First-principles data

We ran r2SCAN+rVV10 on Tl2Hg3Se4 in Pnma and found that its V/N is 28 Å³/atom. As measured, Tl2Hg3Se4 (C2/c) has a volume of 27.26 Å³/atom (293 K, diffraction).